Simulation summary

formula, symmetry, system, theory, remark, result, observed
monocelsian (BaAl2Si2O8), -, -, HSE, -, calculated smallest valence-to-conduction band separation at the same k-point 6.67 eV; calculated SOC-corrected band gap 6.65 eV, -
tetragonal ThOTe, "P4/nmm, #129", -, HSE, -, calculated smallest valence-to-conduction band separation at the same k-point 1.42 eV; calculated SOC-corrected band gap 1.06 eV, "optical gap = 1.45 eV (at an unstated temperature, by optical absorption, on a single crystal)"
orthorhombic LaRuGa2, "Cmcm, #63", -, r2SCAN+rVV10, -, ΔE_f -0.59 eV/atom, -
hexagonal Ba3SrNb2O9, "P63/m, #176", -, r²SCAN, -, energy of the self-trapped electron level below the conduction band edge 1.92 eV; self-trapping energy of the electron polaron 0.80 eV; self-trapping energy E_ST of an electron polaron on a metal or metalloid atom 0.80 eV, -
orthorhombic Ba2ZnAs2, "Ibam, #72", -, r2SCAN+rVV10, -, elongation of the crystal's equilibrium form 1.09; flatness of the Wulff polyhedron 1.23; Wulff area fraction of the main facet family 29 %; ⟨γ⟩_Wulff 0.60 J/m^2; formation energy of a 5-nanometer particle -1.023 eV/atom; particle sphericity from the Wulff construction 0.91, -
orthorhombic HfWSi, "Pnma, #62", -, r²SCAN, -, surface energy of the most stable facet and termination 2.43 J/m^2, -
quaternary Heusler TiFeCoAl(1 1 0) slab, -, -, RPBE, "on (110), next to Co, Fe and Ti", "RPBE energy barrier for N2 dissociation from the molecularly adsorbed state 1.52 eV; activation barrier E_a for dissociating gaseous N2 on the surface, calculated with the RPBE functional 0.23 eV; RPBE energy of the N2 dissociation transition state relative to the gas-phase molecule and clean surface 0.225 eV", -
tetragonal Pd7Au5(1 0 0) slab, "P-4m2, #115", -, r²SCAN, -, surface energy per unit area 1.53 J/m^2, -
monoclinic Ti4TaC4, "C2/m, #12", -, r²SCAN, -, D_calc 6.74 g/cc; decomposition energy (negative if stable) 0 meV atom⁻¹; cohesion energy 7.30 eV/atom; DOS at the Fermi level 0.31 per eV per atom, -
tetragonal Ba2TaS4(1 1 0) slab, "I4/mmm, #139", -, r2SCAN+rVV10, -, vacuum work function 3.68 eV, -
orthorhombic Y3SbO7, "Cmcm, #63", "wavelength: 193, thickness: 1000, diameter: 30, bias: 2, gap: HSE06, bands: semilocal", AMSET (on r2SCAN's bands), -, photodiode electron mobility μ_n 28.9 cm²/Vs; μ_p in the photodiode 6.7 cm²/Vs, -
orthorhombic Ni3Si4(1 0 0) slab, "Pnma, #62", ISPIN = 1, r²SCAN, -, vacuum work function 4.31 eV, -
tetragonal Tb4Bi3Te(0 0 1) slab, "I4/mmm, #139", -, r²SCAN, -, "r2SCAN E_ads(H2O, molecular) -0.89 eV", -
tetragonal Pr2NiGa12, "P4/nbm, #125", -, r²SCAN, -, D_calc 7.00 g/cc; decomposition energy (negative if stable) -8 meV atom⁻¹; DOS at the Fermi level 0.23 per eV per atom, -
monoclinic Bi3SbSe6, "P21/m, #11", "neutral missing selenium atom (v_Se), selenium chemical potential at its upper limit", r2SCAN+rVV10, -, formation energy 1.61 eV, -
cubic Sr24MnHf3O32, "Pm-3m, #221", -, r²SCAN, -, shear modulus μ 59 GPa; Young's modulus 147 GPa, -
tetragonal V6CoPd, "P4/mmm, #123", -, r²SCAN, -, V/N 13.2 Å3/atom, -
orthorhombic Na2PbI4, "Cmmm, #65", -, r2SCAN+rVV10, -, ΔE_f -1.15 eV/atom, -
delafossite CuFeO2(01-12) slab, "R-3m, #166", -, r2SCAN+U, -, surface energy per unit area 0.77 J/m^2, -
rhombohedral Gd16Bi15GaO48, "R3, #146", -, r²SCAN, -, D_calc 8.64 g/cc; decomposition energy (negative if stable) 101 meV atom⁻¹; cohesion energy 5.43 eV/atom, -
monoclinic CuTaO3, "C2/m, #12", -, r²SCAN, -, elongation of the crystal's equilibrium form 1.12; flatness of the Wulff polyhedron 1.012; Wulff area fraction of the main facet family 35 %; ⟨γ⟩_Wulff 0.77 J/m^2; formation energy of a 5-nanometer particle -2.188 eV/atom; particle sphericity from the Wulff construction 0.91, -
rhombohedral Fe4Ni, "R-3m, #166", -, r2SCAN+rVV10, -, shear modulus μ 87 GPa; Young's modulus 226 GPa, -
monoclinic As4Te4, "P21/c, #14", -, r2SCAN+rVV10, -, V/N 30.3 Å3/atom, -
orthorhombic SrLaAl3O7(1 1 1) slab, "Cmm2, #35", -, r²SCAN, -, surface energy per unit area 1.37 J/m^2, -